Within r2SCAN+rVV10, the (110) Rh3Te2 surface (No. 63) is found to have an E_vac − EF of 4.72 eV.
Within r²SCAN, D022 Ni3V (No. 139) is found to have a net magnetic moment μ of 0.00 Bohr magnetons per atom.
Mg5As3O12F (No. 176) was studied in r2SCAN, without spin-orbit coupling, over all directions, where its average electron effective mass equals 0.44 m₀.
Within linear response in r2SCAN, inverse perovskite SnLa3N is found to have an EPC constant λ calculated with r2SCAN of 0.60.
MnAuSe4 (P2/m) was studied in r²SCAN (remark: the magnetic order is undecided), where its maximum local moment m_max equals 3.96 μ_B, its magnetization equals 0.33 T, its magnitude of the spin polarization at the Fermi level equals 93 % and its energy change from FM to the most stable non-FM ordering equals 2 meV per magnetic atom.
Cr2Al4Zn3O12 (No. 12) was studied in r2SCAN+U, where its formation energy equals -2.74 eV/atom.
Within Boltzmann equation in r2SCAN, MgZnS2 (P-4m2) is found to have a coherence fraction κC/(κP + κC) at room temperature from r2SCAN BTE calculations of 0.51 %, a max-to-min anisotropy ratio of the phonon thermal conductivity at room temperature from r²SCAN BTE calculations of 1.26, a lowest principal lattice thermal conductivity at room temperature from the phonon Boltzmann equation with r2SCAN force constants of 15.10 W/(m·K), an average phonon linewidth-to-frequency ratio at room temperature from the Boltzmann transport equation with r2SCAN of 0.96 % and an average lattice thermal conductivity at room temperature (r2SCAN) of 17.67 W/(m·K).
the (111) InTiPd2 surface (No. 225) was studied in r²SCAN, where its surface energy equals 1.61 J/m².
Ga2SrB2O7 (No. 63) was studied in r2SCANh, where its net magnetic moment μ equals 0.00 Bohr magnetons per atom.
Within Boltzmann equation in the hybrid HSE06, ordered Sc2Te2.5S0.5 (No. 12) (temperature: 300) is found to have a phonon ⟨Γ/ω⟩ at room temperature (HSE06, BTE) of 4.65 % and a relative weight of the Wigner coherence term in κ_lat at room temperature (BTE with the HSE06 hybrid functional) of 11.01 %.
Within Eliashberg theory (on r2SCAN's linear response, with PBEsol's spin-orbit correction), Zn3Au2Y (No. 191) is found to have a r2SCAN superconducting coherence length in the clean limit, including any spin-orbit correction of 105 nm, a λep⟨(ħω)²⟩ in r²SCAN, including any correction for spin–orbit coupling of 78 meV² and an ω_log (r2SCAN, with any SOC correction) of 7.7 meV.
Zn2MgSe3 (No. 44) was studied in r2SCAN+rVV10, where its lattice thermal conductivity along the a axis at room temperature from the Boltzmann transport equation with r2SCAN equals 14.82 W/(m·K), its lattice contribution to the thermal conductivity along b at room temperature (Boltzmann transport, r2SCAN meta-GGA) equals 12.91 W/(m·K), its κL along c at room temperature (r2SCAN-BTE) equals 12.81 W/(m·K), its Λ50 at room temperature (phonon BTE, r2SCAN) equals 165.9 nm, its lattice contribution to the thermal conductivity at room temperature (directional average, single isotope per element, r2SCAN + BTE) equals 14.11 W/(m·K) and its four-phonon scattering fraction for heat-carrying modes at room temperature from the Boltzmann transport equation with r2SCAN equals 14.6 %. In experiments on Zn2MgSe3 (alloy, P63mc), the thermal conductivity is 2.287 W/(m K) (295 K, photopyroelectric calorimetry).
rosiaite (PbSb2O6) was studied in r²SCAN, where its density equals 6.83 g/cc, its energy relative to the most stable decomposition products equals -84 meV/atom and its E_coh equals 4.29 eV/atom.
Within r²SCAN, orthorhombic NiYO3 is found to have a density of 6.19 g/cc, an energy relative to the most stable decomposition products of -50 meV/atom, an E_coh of 5.98 eV/atom and a total density of states (TDOS) at EF of 0.11 per eV per atom.
AlCdSbTe (No. 31) was studied in Slack's formula on r2SCAN+rVV10's elastic constants, where its κL (Slack, 300 K) equals 2.3 W/(m·K).
Within r2SCAN+DMFT at 600 K with a fixed double counting, paramagnetic, from the conductivity under 0.5 eV, inverse Heusler AlFeCo2 (No. 216) (double counting: fixed, bands: r2scan, kelvin: 600, wavelength: 5000) is found to have a ħω_p (DMFT, σ(ω) integrated from 0 to 0.5 eV) of 3.71 eV.
MAX-phase AlTi2N was studied in PBEsol, where its electron-phonon resistivity at room temperature along the direction of highest conductivity equals 16.30 uOhm cm, its electrical resistivity anisotropy ratio (max/min) equals 1.36, its electron-phonon resistivity at 77 K in the Ziman approximation equals 0.98 uOhm cm, its phonon-limited temperature coefficient of resistivity α (300 K) equals 0.456 % per K, its τ_Drude(300 K) equals 19.3 fs and its PBEsol plasma energy equals 3.77 eV.
the (11-2) Au2SrSb2 surface (No. 11) was studied in r2SCAN+rVV10, where its surface energy equals 0.60 J/m².
InAgTeSe (No. 24) was studied in AMSET without the carriers' screening of phonons (r2SCAN's bands fitted to HSE06's, with spin-orbit coupling), where its POP share of the total hole scattering rate at 600 K (pure crystal) equals 91 %, its best-to-worst-axis S²σ ratio at 600 K from AMSET, at the hole concentration that maximises the best-axis S²σ equals 1.1, its AMSET best-axis power factor S²σ at optimal hole doping at 600 K equals 14.0 μW/(cm K²), its p-type conductivity at p = 10¹⁹ cm⁻³ and 600 K (AMSET) equals 35 S/cm and its μh (p = 10¹⁹ cm⁻³, 600 K, AMSET) equals 22 cm²/(V s).
Within r2SCAN+rVV10, the (301) BiSr2RbO5 surface (No. 14) is found to have an ionization energy of 4.53 eV.
Within r²SCAN, ordered ScCd0.75Zn0.25 (No. 123) is found to have a net magnetic moment μ of 0.00 Bohr magnetons per atom.
WCoPb2O6 (No. 12) was studied in r2SCAN+U (remark: without LO-TO splitting), where its highest phonon wavenumber at q = 0 (without LO–TO splitting) equals 813 cm-1.
Ta2NiMg2O8 (No. 15) was studied in r2SCAN+U, where its compression modulus equals 160 GPa.
argutite (GeO2) (temperature: 900, bands: hse06, doping: 21) was studied in Boltzmann transport at a constant relaxation time (r2SCAN's bands fitted to HSE06's, with spin-orbit coupling), where its maximum n-type power factor at 900 K (τ = 10 fs) equals 11.0 μW/(cm K²), its maximum n-type power factor along the best axis at 900 K (τ = 10 fs) equals 13.0 μW/(cm K²), its ratio of the maximum n-type power factor along the best axis to the worst-axis power factor at the same carrier concentration and 900 K equals 1.3, its Seebeck coefficient at 900 K and a hole concentration of 10²¹ cm⁻³ in the constant relaxation time approximation equals 127 μV/K, its hole transport effective mass at 900 K and a carrier density of 10²¹ cm⁻³ equals 1.81 m₀ and its complexity factor Nv*K* for p-type doping of 10²¹ carriers/cm³ at 900 K equals 0.8.